| formula | space group | method | remark | result | experimental value |
|---|---|---|---|---|---|
| LaCuGa | No. 62 | DFT (r2SCAN) | - | mean Bader charge (La) 1.30 e; mean Bader charge (Cu) -0.67 e; mean Bader charge (Ga) -0.63 e | - |
| K$_{2}$SbClF$_{6}$ | No. 1 | DFT (r2SCAN) | - | hole mass (at 4° from [110]) 7.8 m_e; hole mass (at 3° from [1−10]) 9.4 m_e | - |
| NaLiMoCl$_{6}$ | No. 163 | r2SCAN+U | - | field gradient Vzz (Na) -0.175 ×10²¹ V/m²; field gradient's asymmetry (Na) 0.00; quadrupole coupling size (Na) 0.441 MHz; highest NQR line (Na) 0.221 MHz; field gradient Vzz (Li) 0.00 ×10²¹ V/m²; field gradient Vzz (Mo) 15.6 ×10²¹ V/m² | - |
| Ca2Ni4GeSi3 | P-4m2 | DFT (r2SCAN) | - | absorption of a small sphere in water (400 to 700 nm) 29 μm²/μm³; absorption of a small sphere in water (700 to 1350 nm) 4.9 μm²/μm³ | - |
| Ca3GaP3 | Pnma | hybrid DFT (HSE06) | - | calculated band gap 1.29 eV | - |
| Rb$_{2}$LiVO$_{4}$ | No. 36 | DFT (r2SCAN) | - | volume 16.9 Å³/atom | volume = 17.05 Å³/atom (diffraction) |
| Na2BaCd2Sn2 | R-3m | DFT (r2SCAN) | - | interband ε2 (3 eV) 16; interband ε2 (5 eV) 4.6 | - |
| Sc$_{6}$CuAs$_{2}$ | No. 189 | DFT (r2SCAN) | - | interband ε2 (0.5 eV) 23; interband ε2 (0.75 eV) 17; interband ε2 (1 eV) 27; interband ε2 (1.25 eV) 22; interband ε2 (1.5 eV) 22; interband ε2 (2 eV) 13 | - |
| NH$_{4}$H$_{2}$PO$_{2}$ | No. 67 | r2SCAN+rVV10 shifted to the HSE06 gap | - | onset of direct absorption at 1 per μm 6.85 eV; calculated onset above band gap 0.21 eV; onset of direct absorption at 10 per μm 7.67 eV; direct absorption at 589 nm 0.00 per μm; efficiency of an ideal solar cell 0.5 μm thick by direct absorption 0.0 % | - |
| La$_{2}$Pd$_{3}$AuGe$_{4}$ | No. 115 | DFT (r2SCAN) | - | wavelength (dip in reflectance) 390 nm; reflectance (dip in reflectance) 35 % | - |
| AgSn | No. 11 | DFT (r2SCAN) | - | field gradient Vzz (Ag) 1.56 ×10²¹ V/m²; field gradient's asymmetry (Ag) 0.73; field gradient Vzz (Sn) -9.24 ×10²¹ V/m²; field gradient's asymmetry (Sn) 0.05 | - |
| La2MgHfO6 | R-3 | r2SCAN shifted to the HSE06 gap | - | refractive index at long wavelengths 2.01; electronic permittivity 4.05; refractive index at 589 nm 2.04; birefringence at long wavelengths 0.076; birefringence at 589 nm 0.079; Abbe number 45 | - |
| Fe$_{2}$Ni$_{6}$Ga | No. 12 | DFT (r2SCAN) | - | states at the Fermi level 0.72 per eV per atom | - |
| Nb$_{5}$FeRu$_{10}$B$_{4}$ | No. 83 | DFT (r2SCAN) | - | largest spin moment within a sphere 3.32 μB | - |
| Nb2VRu5B2 | P4/mbm | DFT (r2SCAN) | - | field gradient Vzz (Nb) -5.32 ×10²¹ V/m²; field gradient's asymmetry (Nb) 0.92; quadrupole coupling size (Nb) 41.1 MHz; highest NQR line (Nb) 6.36 MHz; field gradient Vzz (V) -1.30 ×10²¹ V/m²; field gradient's asymmetry (V) 0.00 | - |
| Bi2ScGaO6 | P21/c | DFT (r2SCAN) | - | field gradient Vzz (Bi) -13.8 ×10²¹ V/m²; field gradient's asymmetry (Bi) 0.16; quadrupole coupling size (Bi) 141 MHz; highest NQR line (Bi) 23.4 MHz; field gradient Vzz (Sc) 0.59 ×10²¹ V/m²; field gradient's asymmetry (Sc) 0.69 | - |
| YIn | No. 63 | DFT (r2SCAN) | - | mean Bader charge (Y) 1.57 e; mean Bader charge (In) -1.57 e | - |
| SrIrGa$_{6}$ | No. 123 | DFT (r2SCAN) | - | volume 19.2 Å³/atom | - |
| RbAgS$_{3}$ | No. 15 | r2SCAN + SOC | - | valence spin splitting 0.00 meV; valence spin splitting coefficient α 0.00 eV Å; conduction spin splitting 0.00 meV; conduction spin splitting coefficient α 0.00 eV Å | - |
| Sr3OsN3 | Cmcm | hybrid DFT (HSE06) | - | calculated band gap 0.53 eV | - |
| DyPoBr | Pmmn | r2SCAN+rVV10 shifted to the HSE06 gap | 4f levels left out | calculated onset above band gap 1.01 eV; onset of direct absorption at 10 per μm 2.63 eV; direct absorption at 589 nm 0.046 per μm; efficiency of an ideal solar cell 0.5 μm thick by direct absorption 7.8 % | - |
| Ca$_{5}$VO$_{6}$ | No. 12 | r2SCAN+U | - | largest spin moment within a sphere 2.30 μB | - |
| HfZr$_{2}$TiCu$_{2}$ | No. 99 | DFT (r2SCAN) | - | quadrupole coupling size (Ti) 7.54 MHz; highest NQR line (Ti) 1.62 MHz | - |
| BiB$_{2}$O$_{4}$F | No. 145 | DFT (r2SCAN) | - | electron density of states mass 5.5 m_e; effective density of conduction states at 300 K 3.2e+20 per cm³; distance to the next conduction band 0.09 eV; hole mass 6.1 m_e; hole density of states mass 9.4 m_e; effective density of valence states at 300 K 7.2e+20 per cm³ | - |
| TiV5C6 | C2/m | DFT (r2SCAN) | - | mean interband ε2 from 800 to 2500 nm 17 | - |
| Al(NH3)2F3 | C2/m | r2SCAN+rVV10 | - | nearest neighbours (N–H) 1.02 Å; nearest neighbours (Al–F) 1.77 Å | - |
| Mg$_{4}$In$_{5}$Bi$_{2}$ | No. 2 | DFT (r2SCAN) | - | volume 25.9 Å³/atom | - |
| Y$_{2}$Ti$_{3}$Si$_{4}$ | No. 14 | DFT (r2SCAN) | - | energy of formation -0.85 eV/atom | - |
| Cs$_{8}$At$_{3}$Br$_{4}$ | No. 12 | r2SCAN+rVV10 | - | volume 57.1 Å³/atom | - |
| Y$_{4}$Co$_{3}$Ga$_{16}$ | No. 123 | DFT (r2SCAN) | - | mean interband ε2 from 800 to 2500 nm 36 | - |
| Sr$_{2}$CoPdO$_{6}$ | No. 2 | r2SCAN+U | - | elastic constant (C11) 194 GPa; elastic constant (C12) 81.9 GPa; elastic constant (C13) 75.6 GPa; elastic constant (C22) 167 GPa; elastic constant (C23) 86.1 GPa; elastic constant (C33) 242 GPa | - |
| Pd6BP | P-31c | DFT (r2SCAN) | - | colour CIELAB (L*) 75; colour CIELAB (a*) 5; colour CIELAB (b*) 2; colour CIELAB (C*) 6 | - |